Formula & Space group & Case & Method & Remark & Result & measured \\
\hline
In₄GaAlP₆ & P3m1 & - & RPBE & - & calculated direct band gap 0.731 eV & - \\
Mo2CrN3 & Cmc21 & +1.2% biaxial strain in the (001) plane & PBEsol & - & cell volume per atom 9.3 Å³/atom & - \\
B3 ZnO & - & -1.5% biaxial strain in the (111) plane, other dimensions held & GW (G0W0 from PBE) & - & calculated direct band gap 1.766 eV & unstrained ZnO (zinc blende, F-43m): band gap 3.27 eV \\
hexagonal GdInO₃ & - & - & PBE+U & - & maximum atom-resolved spin moment 6.840 μB & - \\
Ni5Ge3 & C2/c & - & LAK & - & cell volume per atom 12.7 Å³/atom & - \\
LiCaAlP₂ & Pmmm & - & PBE & doubtful & N(E) within ~0.2 eV of EF 0.462 states/eV per atom & - \\
ThPd₄Al₈ & I4/mmm & on the lattice of ThCu4Al8 & r2SCAN & - & stiffness matrix element C33 367.4 GPa; stiffness matrix element C44 73.52 GPa; Poisson's ratio from the Hill-averaged bulk and shear moduli 0.282; longitudinal acoustic velocity (polycrystalline average) 6.408 km/s; polycrystalline shear wave velocity 3.529 km/s; θD from the mean sound velocity 470.4 K & - \\
HfZrGe₂O₈ & P2 & - & PBEsol & doubtful & directional harmonic mean hole mass ⟨1/mh*⟩⁻¹ 1.617 m_e & - \\
AgAuO & Cmme & +2.4% uniaxial strain along [100] & PBEsol & - & average electron effective mass 0.45 m_e & - \\
ordered Sc₀.₆Al₀.₄N & Immm & - & MACE-MPA-0 (machine-learned potential) & - & cell volume per atom 10.3 Å³/atom & - \\
Zr3InN4 & Pm-3m & - & SevenNet-l3i5 (machine-learned potential) & - & formation energy per atom -1.13 eV per atom & - \\
KY₂CuS₄ & Cmcm & -1% biaxial strain in the (001) plane & PET-OMAD-S+D3(BJ) (machine-learned potential) & - & cell volume per atom 20.7 Å³/atom & unstrained KY2CuS4 (Cmcm): volume 22.50 Å³/atom (diffraction) \\
2H-WSe₂ & - & +0.8% biaxial strain in the (0001) plane & r2SCAN & - & calculated energy gap 0.97 eV & unstrained WSe2 (P63/mmc): band gap 1.21 eV (indirect, bulk) \\
As₂PCl & P3m1 & - & HSE06 & - & calculated energy gap 0.00 eV & - \\
Sr₂SiN₂Cl₂ & C2/m & - & SevenNet-0 (machine-learned potential) & - & bulk modulus B0 40 GPa & - \\
Ti₂Si & R-3m & - & LDA & - & cell volume per atom 16.4 Å³/atom & - \\